Benchmark for CsEuF3 (Pm-3m)

Lattice constant a
- calculated, PBEsol: 4.743 Å
- lab: 4.78 Å